First-principles data

Measurements on Nb2Sn2O7 (Fd-3m) find a band gap of 2.3 eV (powder, diffuse reflectance absorption edge). We ran GW (G0W0@HSE06) on Nb2Sn2O7 (space group #12) and found that its calculated widest DOS gap near the Fermi level E_F is 3.694 eV and its calculated occupied-unoccupied gap is 3.694 eV.
Experimentally, AgNO3 (Pbca) has a volume of 12.97 Å³/atom (diffraction). When AgNO3 (space group #18) is calculated with HSE, the V/N is 14.1 Å³ per atom.
We ran HISS on ordered PbS0.6Te0.4 (space group #166) (remark: doubtful) and found that its m_e* is 0.18 m_e.
We ran GGA-PBEsol on Au incorporated on the Pd sublattice (next to 2 Mn, 2 Ni and 8 Pd) in NiPd6Mn (space group #123) (1 out of 24) and found that its DOS within ~0.4 eV of E_F is 1.315 states/eV per atom, its spin polarization P close to the Fermi level is -18.83 %, its net spin magnetic moment per cell is 23.55 μ_B and its highest spin moment of any atom is 3.910 μ_B.
We ran r²SCAN on Ti2Se3 (space group #167) and found that its a-axis lattice constant is 6.397 angstrom, its c-axis lattice parameter is 17.55 angstrom, its mass density is 5.327 g/cm3, its mean NN distance is 2.550 angstrom and its min. internuclear distance is 2.550 angstrom.
We ran SOGGA on Pb incorporated on the Sn sublattice in SnCuZr (space group #187) (1 out of 12) and found that its DOS within ~0.4 eV of E_F is 0.457 states/eV per atom.
We ran GGA-PBEsol on YHfIr2 (space group Immm) and found that its DOS within ~0.4 eV of E_F is 0.629 states/eV per atom.
We ran GGA-PBEsol on HfMoZr4N6 (space group Pm) and found that its incompressibility is 280 GPa.